{"compound": "orthorhombic Ge₂NiO₆", "space_group": "Pnnm", "method": "r2SCAN meta-GGA", "mean atomic volume [Å³ per atom]": 9.1}
{"compound": "rhombohedral Hg₂STe", "space_group": "R3m", "method": "r2SCAN+rVV10", "mean atomic volume [Å³ per atom]": 30.1}
{"compound": "Cs2CuTaSe4", "space_group": "P2/c", "method": "r2SCAN+rVV10", "mean atomic volume [Å³ per atom]": 32.1}
{"compound": "La2O3", "space_group": "P42/nmc", "expt.": "La2O3 (Ia-3): volume 18.62 Å³/atom (diffraction)", "method": "r2SCAN meta-GGA", "mean atomic volume [Å³ per atom]": 18.4}
{"compound": "LiYGe", "space_group": "F-43m", "method": "r2SCAN meta-GGA", "mean atomic volume [Å³ per atom]": 23.9}
{"compound": "triclinic N₃₆PbSb₃", "space_group": "P1", "method": "r2SCAN+rVV10", "mean atomic volume [Å³ per atom]": 14.1}
{"compound": "NdBCS", "space_group": "Cmce", "method": "r2SCAN meta-GGA", "mean atomic volume [Å³ per atom]": 14.9}
{"compound": "trigonal Cs₂S₉Sc₆", "space_group": "P3̄1m", "method": "r2SCAN+rVV10", "mean atomic volume [Å³ per atom]": 23.7}
{"compound": "monoclinic barium digermanate", "space_group": "C2/m", "method": "r2SCAN meta-GGA", "mean atomic volume [Å³ per atom]": 12.5}
{"compound": "orthorhombic BiCoTaW", "space_group": "Cmcm", "method": "r2SCAN meta-GGA", "mean atomic volume [Å³ per atom]": 19.2}
{"compound": "Zn3MoN4", "space_group": "Pmn21", "expt.": "volume 12.33 Å³/atom (295 K, diffraction)", "method": "r2SCAN meta-GGA", "mean atomic volume [Å³ per atom]": 12.1}
{"compound": "TiGe4Te5", "space_group": "Cm", "method": "r2SCAN+D4", "mean atomic volume [Å³ per atom]": 27.4}